Computed values

CoPt8 (I4/mmm) / EAM (force field) / lowest optical phonon at the zone centre (negative if imaginary): 82.07 cm⁻¹
orthorhombic Mg₂Pd₂Al (Immm, No. 71), +1% uniaxial strain along [001] / LDA / volume: 17 Å³ per atom
NiAu4 (I4/m) / rSCAN (remark: doubtful: the average over energy may be far from the value at the Fermi level itself, and can even change the other way) / density of states within about 0.4 eV of the Fermi level: 0.702 states/eV per atom
tetragonal Zr₈LiPdAg₂ (I4/mmm, No. 139), +4.5% shear strain between [100] and [001] / PET-OMat-S (machine-learned potential) (remark: without LO-TO splitting) / highest zone-center phonon: 395 cm⁻¹
hexagonal VFeBi (P6₃/mmc, No. 194) / OFR2 (remark: doubtful) / magnetic moment: 0.6 μB per atom
trigonal Ag₂ThBr₆ (P3̄1m, No. 162) / MACE-MPA-0+D3(BJ) (machine-learned potential) / volume: 30 Å³ per atom
hexagonal SrPd₅ (P6/mmm, No. 191) / r2SCAN-L / volume: 19 Å³ per atom; vs experimental value: volume 18.66 Å³/atom (diffraction)
cubic TaNi₅ (F4̄3m, No. 216), +2.4% uniaxial strain along [111], other dimensions held / EAM (force field) / energy relative to the unstrained cell: 5.228 meV/atom / uniaxial stress, positive in tension: 5.782 GPa